Simulation summary

Ca₃MgO₄ (space group Cmmm, #65) | r²SCAN0 | mean atomic volume 13 Å3/atom
CuHg₂AlS₄ (space group I-42m, #121) | DFT (r2SCAN) | mean atomic volume 22 Å3/atom
LiTaO2 (space group P63/mmc) | hybrid DFT (HSE06) | mean atomic volume 9 Å3/atom
GeF4 (space group I-43m) | optB86b-vdW | mean atomic volume 16 Å3/atom; vs experiment: volume 16.50 Å³/atom (diffraction)
Pt15AgB16 (space group Cm) | DFT (r2SCAN) | mean atomic volume 12 Å3/atom
Pb₃Bi₂Po₂S₄ (space group R-3m, #166) | r²SCAN+rVV10 | mean atomic volume 29 Å3/atom
MnAl₂Si (space group P4₂/mnm, #136) | DFT (r2SCAN) | mean atomic volume 15 Å3/atom
TbAg₄Cd (space group F-43m, #216) | DFT (r2SCAN) | mean atomic volume 20 Å3/atom
Hf₅Al₃C (space group P6₃/mcm, #193) | DFT (r2SCAN) | mean atomic volume 18 Å3/atom
Hf₂Al₃ (space group Fdd2, #43) | DFT (r2SCAN) | mean atomic volume 18 Å3/atom
ThCu₂Al₃ (space group P6/mmm, #191) | DFT (r2SCAN) | mean atomic volume 17 Å3/atom
LiGdTe2 (space group R-3m) | r²SCAN+rVV10 | mean atomic volume 29 Å3/atom